DFT results

Q: What does DFT-r2SCAN give for Co2Te3 in R-3?
A: The total magnetic moment per atom is 0.24 μB per atom.

Q: What does MACE-MPA-0 (machine-learned potential) give for trigonal BaK₂S₂ in P3̄m1?
A: The Voigt–Reuss–Hill shear modulus is 12.26 GPa, the isotropic Young's modulus in the Voigt–Reuss–Hill (VRH) scheme is 31.47 GPa, the C11 is 40.70 GPa, the C12 is 15.98 GPa, the C13 is 17.45 GPa and the C33 is 35.19 GPa.

Q: What does GLLB-SC give for cubic Ge₂In₂O₇ (+1.2% biaxial strain parallel to (001))?
A: The conduction-band effective mass is 0.24 m_e.

Task: estimate the rigid-ion Morse (force field) result for tausonite (O₃SrTi) (under biaxial strain of +3% in the (001) plane, other dimensions fixed).
Answer: strain-induced change in total energy 23.23 meV atom⁻¹ and average in-plane stress (tensile positive) 9.465 GPa

Task: estimate the DFT-r2SCAN result for trigonal CWZr in P3m1 (-2.25% biaxial strain parallel to (112̄0)).
Answer: DOS within ~0.2 eV of E_F 0.361 states/eV per atom, average v_F 2.446 10⁵ m/s, strain-induced change in total energy 22.05 meV atom⁻¹ and average in-plane stress (tensile positive) -10.97 GPa

Q: What does PET-OMat-S+D3(BJ) (machine-learned potential) give for tetragonal Cl₃I₃Na₂Pb₂ in P4̄m2?
A: The volume is 42.4 Å3/atom.

Task: estimate the DFT-r2SCAN result for hexagonal Co₃Pd in P6̄m2 (remark: doubtful: it includes the strain energy of another functional's geometry).
Answer: enthalpy of formation 0.06 eV per atom

Q: What does SevenNet-l3i5+D3(BJ) (machine-learned potential) give for 3R-S₂W in R3m?
A: The lowest zone-centre optic mode frequency (negative when imaginary) is 242.9 cm^-1.

Task: estimate the DFT-PBEsol result for AuSn2Sb2 in C222 (-0.75% uniaxial strain along [100]).
Answer: volume 25.4 Å3/atom

Task: estimate the CHGNet 0.3.0 (machine-learned potential) result for monoclinic CuGaO₈W₂ in P2 (-1.5% biaxial strain parallel to (100)).
Answer: strain-induced change in total energy 2.878 meV atom⁻¹ and average in-plane stress (tensile positive) -2.782 GPa

Q: What does rSCAN give for cubic MnO₂ in Pa3̄ (ISPIN = 1) (remark: doubtful: it includes the strain energy of another functional's geometry)?
A: The total energy relative to the ferromagnetically initialized calculation is 1486 meV per Mn atom.

Task: estimate the PET-OMat-S (machine-learned potential) result for monoclinic Co₂Ge₄NiPd in Pm.
Answer: lowest zone-centre optic mode frequency (negative when imaginary) 93.40 cm^-1

Q: What does DFT-PBEsol give for tetragonal GaIn₃N₆Sc₂ in P4mm (ε_[001] = +2.4%, uniaxial)?
A: The calculated bandgap energy is 0.00 eV.

Q: What does WC give for a 2D slab of MoNbS₆W?
A: The DOS within ~0.2 eV of E_F is 0.361 states/eV per atom.

Task: estimate the DFT-PBEsol result for YScAl2O6 in P-3m1 (-1.2% biaxial strain in the (10-10) plane).
Answer: volume 10.9 Å3/atom

Q: What does DFT (LDA) give for CoPt2Ni2Si4 in P3m1 (+1% uniaxial strain along [0001])?
A: The DOS within ~0.2 eV of E_F is 0.486 states/eV per atom, the strain-induced change in total energy is 0.830 meV atom⁻¹ and the longitudinal stress in uniaxial tension (+) or compression (−) is 1.951 GPa.

Q: What does DFT-PBE give for Ruddlesden-Popper Sr2TiO4 in I4/mmm?
A: The volume is 13.9 Å3/atom.
Experimentally, it has a volume of 13.58 Å³/atom (diffraction).

Q: What does DFT (LDA) give for hexagonal ReS₄W in P6̄m2 (external pressure of 3 GPa)?
A: The total magnetic moment per atom is 0.00 μB per atom.

Task: estimate the DFT (LDA) result for orthorhombic PSbZn₃ in Pmm2 (+1.2% biaxial strain parallel to (001)).
Answer: volume 20.3 Å3/atom

Q: What does PET-OMat-S (machine-learned potential) give for MnFe2Pt4Ni5 in Pmm2?
A: The Voigt–Reuss–Hill shear modulus is 94.82 GPa, the isotropic Young's modulus in the Voigt–Reuss–Hill (VRH) scheme is 241.3 GPa, the VRH Poisson's ratio is 0.273, the polycrystalline longitudinal elastic wave velocity v_l is 4.748 km s⁻¹, the S-wave velocity of the polycrystalline material is 2.655 km s⁻¹ and the Debye temperature from elastic constants is 376.6 K.

Task: estimate the HSE03 result for monoclinic GeHfO₇Y₂ in Cm.
Answer: calculated minimum direct energy gap 5.672 eV

Q: What does MACE-MPA-0 (machine-learned potential) give for PbTiN2 in R-3m (remark: without LO-TO splitting)?
A: The highest optical phonon frequency at Γ is 474 cm^-1.

Q: What does PET-OMAD-S (machine-learned potential) give for monoclinic Al₄As₃P in Pm?
A: The Voigt–Reuss–Hill shear modulus is 36.51 GPa, the isotropic Young's modulus in the Voigt–Reuss–Hill (VRH) scheme is 93.48 GPa, the VRH Poisson's ratio is 0.280, the empirically estimated Vickers hardness is 5.514 GPa, the polycrystalline longitudinal elastic wave velocity v_l is 5.936 km s⁻¹ and the S-wave velocity of the polycrystalline material is 3.281 km s⁻¹.

Q: What does PET-OMat-S+D3(BJ) (machine-learned potential) give for hexagonal C₂GeSi in P6₃mc?
A: The enthalpy of formation is 0.03 eV per atom.